YGaH (Cmcm, no. 63)
functional: PBEsol
resistivity at 300 K: 22.6 μΩ cm

YAgO2 (R-3m, no. 166)
functional: HSE06
remark: without LO-TO splitting
highest zone-center phonon: 608 cm-1

MgCl2 (P42/mnm)
functional: r²SCAN
density: 2.41 g/cm³
energy above competing phases: 26 meV/atom
cohesive energy: 3.57 eV/atom
experiment: MgCl2 (R-3m): density = 2.33 g/cm³ (given as specific gravity), cohesive energy = 3.54 eV per atom (heats of formation)

Cr2AlB2 MAB phase
functional: r²SCAN
density: 5.40 g/cm³
energy above competing phases: -12 meV/atom
cohesive energy: 4.98 eV/atom
states at Fermi level: 0.56 per eV per atom

HfTeSe (P3m1, no. 156)
functional: r2SCAN+D4
formation energy: -1.26 eV/atom

PbBiInS3 (P3m1)
functional: r2SCAN with spin-orbit coupling
spin splitting at the conduction edge in r2SCAN: 218 meV
spin splitting at the valence edge in r2SCAN: 192 meV
valley splitting of the valence edge in r2SCAN: 192 meV

L12 ZrAl3 (Pm-3m)
functional: LDA
magnetic moment: 0.00 μB/atom

cubic silicon diphosphide
functional: HSE06
magnetic moment: 0.00 μB/atom

NaPb2IO6 (Fm-3m, no. 225)
functional: HSE06
electronic permittivity: 4.48
lowest optical vibration at Γ: -152 cm⁻¹
highest vibration at Γ, with the longitudinal shift: 784 cm⁻¹

NaLi2H3 (Immm, no. 71), gap: HSE06, wavelength: 589, thickness: 500
functional: an independent-particle absorption spectrum (r2SCAN, shifted to HSE06's gap)
calculated height of the onset of absorption above the band gap: 0.96 eV
refractive index at 589 nm: 1.82
birefringence at 589 nm: 0.033

CsYP2O7 (P21/c)
functional: r²SCAN
volume: 16.9 Å³/atom

defect chalcopyrite cadmium gallium telluride (I-4, no. 82)
functional: r2SCAN+rVV10
volume: 31.9 Å³/atom
experiment: volume = 31.32 Å³/atom (diffraction)

palmierite-type Ba3Nb2O8
functional: r²SCAN
density: 5.32 g/cm³
cohesive energy: 6.37 eV/atom

Li2Pd (P6/mmm)
functional: r²SCAN
density: 4.82 g/cm³
energy above competing phases: -23 meV/atom
cohesive energy: 2.76 eV/atom
states at Fermi level: 0.23 per eV per atom

PdBeAs (P4/nmm, no. 129)
functional: r²SCAN
formation energy: -0.17 eV/atom

calcium metaplumbate (Ima2, no. 46)
functional: r²SCAN
magnetic moment: 0.00 μB/atom

Ag2FeGaTe4 (P-4m2)
functional: r2SCAN+rVV10
electron effective mass: 1.27 m_e

CaGaSiN3 (Cm, no. 8)
functional: HSE06
formation energy: -1.02 eV/atom

Sc4OsCl4 (C2/c, no. 15)
functional: r²SCAN
magnetic moment: 0.00 μB/atom

PdIBr (P21/c, no. 14)
functional: HSE06+D3
calculated least direct gap: 2.03 eV
density: 6.14 g/cm³
energy above competing phases: -15 meV/atom

Ba4(O2)Br6 (P63mc, no. 186)
functional: an optimally tuned hybrid (PBE-based, with a spin-orbit correction)
calculated excess of the least direct gap over the band gap, by the optimally tuned hybrid: 0.00 eV

NiSi2P3 (Cm, no. 8), NSP calculation
functional: r²SCAN
density: 3.37 g/cm³
cohesive energy: 4.31 eV/atom
states at Fermi level: 0.067 per eV per atom

LaBi2O4Cl (P4/mmm, no. 123)
functional: r²SCAN
density: 7.62 g/cm³
energy above competing phases: -38 meV/atom
cohesive energy: 4.82 eV/atom

natisite-type Na2TiGeO5
functional: r²SCAN
formation energy: -2.44 eV/atom